{"formula": "auricupride (Cu3Au)", "xc": "MACE-MPA-0 (machine-learned potential)", "formation enthalpy [eV per atom]": -0.03, "experiment": "formation enthalpy -29 kJ/mol (320 K)"}
{"formula": "In4Al2As5Sb", "sg": "Cm", "xc": "DFT (PBEsol)", "formation enthalpy [eV per atom]": -0.21}
{"formula": "Mo3NbS8", "sg": "Pmm2", "xc": "PBE+D3(BJ)", "formation enthalpy [eV per atom]": -1.04}
{"formula": "TaNb2P3", "sg": "Cm", "xc": "DFT (LDA)", "remark": "doubtful: it includes the strain energy of another functional's geometry", "formation enthalpy [eV per atom]": -1.07}
{"formula": "ordered SnS0.125Se0.375Te0.5", "sg": "C2/m", "xc": "DFT (PBEsol)", "formation enthalpy [eV per atom]": -0.36}
{"formula": "GeBi2S4", "sg": "R-3m", "xc": "rev-vdW-DF2", "remark": "doubtful: the reference from which the result counts may be unsound", "formation enthalpy [eV per atom]": -0.14}
{"formula": "ordered Hf0.75Zr0.25", "sg": "Pmm2", "xc": "DFT (PBE)", "remark": "doubtful: it includes the strain energy of another functional's geometry", "formation enthalpy [eV per atom]": 0.01}
{"formula": "BaMgTe4", "sg": "P21/c", "xc": "PET-OMAD-S (machine-learned potential)", "formation enthalpy [eV per atom]": -0.80}
{"formula": "Ti2V2GeSi", "sg": "P4mm", "xc": "DFT (PBE)", "formation enthalpy [eV per atom]": -0.62}
{"formula": "ordered TiSSe0.25Te0.75", "sg": "Pm", "xc": "r²SCAN+D3(BJ)", "formation enthalpy [eV per atom]": -1.13}
{"formula": "Cu2Te", "sg": "C2/c", "xc": "DFT (PBE)", "formation enthalpy [eV per atom]": 0.15, "experiment": "Cu2Te (phase not stated): formation enthalpy -10 kcal/mol (298 K)"}
{"formula": "In6GaAs7", "sg": "R3m", "xc": "DFT (PBE)", "formation enthalpy [eV per atom]": -0.24}
{"formula": "Mg2MnV2O8", "sg": "C2/c", "xc": "PBE+U", "formation enthalpy [eV per atom]": -2.55}
{"formula": "ordered MoS0.5Te1.5", "sg": "P3m1", "xc": "rVV10", "formation enthalpy [eV per atom]": -0.30}
{"formula": "TaGe2", "sg": "I4/mmm", "xc": "DFT (LDA)", "remark": "doubtful: it includes the strain energy of another functional's geometry", "formation enthalpy [eV per atom]": -0.26}
{"formula": "SnZn4O5", "sg": "R3m", "xc": "SevenNet-0 (machine-learned potential)", "formation enthalpy [eV per atom]": -1.34}
{"formula": "ordered Ba0.5Ca0.5HfO3", "sg": "Fm-3m", "xc": "DFT (PBE)", "formation enthalpy [eV per atom]": -3.25}
{"formula": "GdYN2", "sg": "P4/mmm", "xc": "LAK", "remark": "doubtful: it includes the strain energy of another functional's geometry", "formation enthalpy [eV per atom]": -1.76}
{"formula": "SrSnHf2O6", "sg": "Pmm2", "xc": "DFT (PBEsol)", "formation enthalpy [eV per atom]": -3.04}
{"formula": "Cd3BiSbAs2", "sg": "P-6m2", "xc": "PET-OMat-S (machine-learned potential)", "formation enthalpy [eV per atom]": 0.16}
{"formula": "MgCr4S8", "sg": "R3m", "xc": "DFT (r2SCAN)", "remark": "doubtful: it includes the strain energy of another functional's geometry", "formation enthalpy [eV per atom]": -0.97}
{"formula": "Ti3Nb3Ga2", "sg": "Pmm2", "xc": "PET-MAD-S 1.6 (machine-learned potential)", "formation enthalpy [eV per atom]": -0.29}
{"formula": "Sr2CoFeF9", "sg": "P21", "xc": "PBE+U", "formation enthalpy [eV per atom]": -3.31}
{"formula": "Ta3Mo2VC6", "sg": "Pm", "xc": "DFT (PBE)", "formation enthalpy [eV per atom]": -0.37}